Calculated properties

C₁₀H₂I₂O₂S₂ [#14], at 1.5 GPa by MS-PBEl (remark: doubtful) → conduction-band effective mass 2.75 m_e
Al₃GaP₂Sb₂ [#8], +3% biaxial strain in the (001) plane by HSE06 → unit-cell edge length a 14.10 Å, cell parameter along the b axis 4.228 Å, lattice parameter c 6.984 Å, crystal density 3.712 g cm⁻³, average distance from each atom to its closest neighbor 2.476 Å, distance from antimony to the closest atom in its first coordination shell 2.602 Å
Hg₂MgTe₃ [#164] by HSE06 → density of states within about 0.2 eV of the Fermi energy 0.414 states/eV per atom
Au₇Ru [#139] by PBEsol → magnetization M 0.00 μB/atom
NiPt₂Ta [#139] by r2SCAN → V/N 14.5 Å³ per atom
PtCo [#166], at 10 GPa by r2SCAN-L → density of states within about 0.2 eV of the Fermi energy 0.953 states/eV per atom, average v_F 4.095 10⁵ m/s, near-E_F spin polarization -64.27 %, maximum spin magnetic moment on a single atom 1.895 μ_B; vs experimental value: PtCo (P4/mmm) at ambient pressure: ordered moment = 1.7 μB (powder, for Co, neutron diffraction)
CdMg₂I₆ [#12], at 8 GPa by r2SCAN+D3(BJ) → V/N 28.1 Å³ per atom
CdPd₆Sb [#123], on the lattice of Pd6InSb by r2SCAN → density of states within about 0.2 eV of the Fermi energy 0.634 states/eV per atom
Ga₃Zn₃Hf [#166], -1% biaxial strain in the (0001) plane by PBEsol → V/N 17.2 Å³ per atom
BiScO₃ [#9], at 5 GPa by HSEsol → theoretical minimum vertical band gap 3.724 eV
IrNiCu3Al5 [Cm] by vdW-DF-C09 → density of states within about 0.2 eV of the Fermi energy 0.311 states/eV per atom
Hf₄N₅ [#12] by r2SCAN → crystal density 11.35 g cm⁻³, average distance from each atom to its closest neighbor 2.134 Å, cell parameter along the b axis 3.182 Å, lattice parameter c 8.004 Å, lattice parameter β (conventional cell) 122.2 deg, mean Hf-site bond distance (CN = 6) 2.226 Å
C₆H₈Ga₂O₄ [#2] by r2SCAN+D3(BJ) → compression modulus 27 GPa
cubic Na₃SbSe₄ by PBEsol+D3(BJ) → enthalpy of formation -0.72 eV per atom
Ni₂VSe₆ [#12], on the lattice of VNi2Te6 by rVV10 → density of states within about 0.2 eV of the Fermi energy 0.596 states/eV per atom, near-E_F spin polarization 53.11 %, maximum spin magnetic moment on a single atom 1.468 μ_B
Pb₄Sn₅Si₃ [#156] by r2SCAN → crystal density 6.311 g cm⁻³, average distance from each atom to its closest neighbor 2.717 Å, unit-cell edge length a 4.507 Å, lattice parameter c 22.53 Å, mean Pb-site bond distance (CN = 4) 2.823 Å